According to hybrid DFT (HSE06), BGaNP (space group Pmc21) (fixed AlBNP cell) has a calculated band gap of 0.97 eV.
According to DFT-PBEsol, NbNiSn (space group F-43m) (P = 4.5 GPa) has a volume of 16.9 Å³/atom.
At the DFT (r2SCAN) level, Ge7Pb3 (space group R3m) shows an energy of formation of 0.18 eV/atom.
At the hybrid DFT (HSE06) level, scandium aluminate (space group P21/m) (-3% biaxial strain parallel to (100)) shows a calculated band gap of 6.68 eV.
At the DFT (LDA) level, Ge4MoTaTi6 (space group C2/m) (remark: doubtful: it includes the strain energy of another functional's geometry) shows an energy of formation of -0.55 eV/atom.
According to DD-r2SCANH+SOC, Ga2MgN4Pb (space group I-42m) has a calculated smallest direct gap of 1.750 eV.
According to hybrid DFT (HSE06), Cd4Mg2S3Se3 (space group Cm) (fixed Mg2Pb4S3Se3 cell) has a calculated smallest direct gap of 1.390 eV.
At the rSCAN level, aluminum nitride (space group R3m) (under uniaxial strain of -1.6% in the [0001] direction) shows a volume of 10.3 Å³/atom. When unstrained AlN (P63mc) is measured, the volume is 10.43 Å³/atom (diffraction).
At the DFT (r2SCAN) level, Al2Au3Sc (space group P4/mmm) shows an energy of formation of -0.53 eV/atom.
According to MACE-MPA-0 (machine-learned potential), Ta3WCo2 (space group Fmm2) (+0.75% biaxial strain in the (001) plane) has a lowest optical phonon at the zone centre (negative if imaginary) of 80.86 cm⁻¹.
At the DFT (r2SCAN) level, Mg2NiCu3 (space group R-3m) shows a volume of 13.7 Å³/atom.
At the GAM level, Al2N3Sc (space group I-4m2) shows a lowest optical phonon at the zone centre (negative if imaginary) of 187.6 cm⁻¹, a mean electronic relative permittivity of 5.396, a long-wavelength refractive index (mean over directions) of 2.323 and a birefringence (extraordinary less ordinary index) of 0.034.
According to DFT-PBEsol, AsBiCa2K2 (space group P4mm) has a volume of 36.0 Å³/atom.
At the DFT (r2SCAN) level, Pt3TeS5 (space group Cm) (+3% uniaxial strain along [010]) shows a density of states within about 0.2 eV of the Fermi level of 0.117 states/eV per atom.
At the DFT-PBEsol level, Fe3CoPt2 (space group P4/mmm) shows an elastic constant C13 of 191.9 GPa, an elastic constant C33 of 308.5 GPa, an elastic constant C44 of 123.0 GPa, a largest spin moment on one atom of 2.943 μB, a Poisson's ratio (Hill average) of 0.313 and a longitudinal speed of sound in a polycrystal of 5.092 km/s.
According to DFT (r2SCAN), LaP2Pt2Sr (space group P-3m1) has a lowest optical phonon at the zone centre (negative if imaginary) of 65.77 cm⁻¹.
According to sX-LDA, MgPb3S3Se (space group R3m) has a calculated band gap of 0.45 eV.
At the hybrid DFT (HSE06) level, gamma′-Co3Ta (-0.75% biaxial strain parallel to (001)) (remark: without LO-TO splitting) shows a top optical phonon of 315 cm-1.
At the hybrid DFT (HSE06) level, C2GaTi3 MAX phase shows a density of states within about 0.4 eV of the Fermi level of 0.227 states/eV per atom.
At the DFT (LDA) level, BiSbSe6Sn3 (space group P312) shows a bulk modulus of 44 GPa.
At the DFT (r2SCAN) level, zinc tin antimonide (space group I-42d) shows a volume of 31.6 Å³/atom.
According to PET-OMAD-S (machine-learned potential), ordered Ge0.5Si0.5O2 (space group C2221) has a bulk modulus of 16 GPa.
According to hybrid DFT (HSE06), AlLaNiZn (space group R3m) has a density of states within about 0.2 eV of the Fermi level of 0.592 states/eV per atom and a mean Fermi velocity of 3.760 10⁵ m/s.
At the hybrid DFT (HSE06) level, HfAu4Zn (space group P-1) shows a volume of 17.6 Å³/atom.